| crystal | space group | system | functional | remark | result | measured |
|---|---|---|---|---|---|---|
| Sr2Nb2O7 | Cmc21 | - | DFT-r2SCAN | - | density 5.15 g/cm³; energy above competing phases -9 meV/atom; cohesive energy 6.50 eV/atom | density 5.206 g/cm³ (from XRD lattice parameters) |
| cubic ZrC | - | dilute limit of Mg doping | DFT-r2SCAN | - | heat of solution of Mg 2.67 eV; heat of solution of Mg at saturation 2.67 eV; change of volume by one atom of Mg -0.6 Å³ | - |
| Co47Ga16Sn | Fmm2 | - | DFT-r2SCAN | - | magnetic moment 1.21 μB/atom | - |
| orthorhombic NaCuTiS3 | Pnma, #62 | - | DFT-HSE06 | - | calculated least direct gap 0.96 eV | - |
| Cs3GeTe3 | C2/c | - | DFT-r2SCAN | - | electronic permittivity by r2SCAN 5.02 | - |
| cubic Gd3Al5O12 | Ia-3d, #230 | interstitial F atom | DFT-r2SCAN | - | volume that one added F atom takes up 8.3 Å³; change of the cell's net moment with one F atom added 1 μB | - |
| hexagonal FeSi2 (0001) | P6222, #180 | no spin | r2SCAN+rVV10 | - | work function 4.16 eV | FeSi2 (Cmce): work function 4.7 eV (film, ultraviolet photoelectron spectroscopy) |
| monoclinic Sr3Al2O6 (0 0 1) | P21/c, #14 | - | r2SCAN+rVV10 | the crystal distorts in a learned potential | semilocal ionisation energy 3.93 eV; semilocal electron affinity 0.58 eV | - |
| tetragonal AgGa3P2Te2 | P-4m2, #115 | - | r2SCAN+rVV10 | - | bulk modulus 66 GPa | - |
| orthorhombic LaAu4Ge2 (1 3 1) | Cmmm, #65 | - | DFT-r2SCAN | - | work function 4.39 eV | - |
| elpasolite Cs2LiLaCl6 | Fm-3m, #225 | - | Slack's formula on r2SCAN+rVV10's elastic constants | - | lattice thermal conductivity at 300 K by Slack's formula 1.3 W/(m K) | - |
| orthorhombic CNSOF5 (0 1 1) | Pnma, #62 | - | r2SCAN+rVV10 | - | surface energy 0.10 J/m2 | - |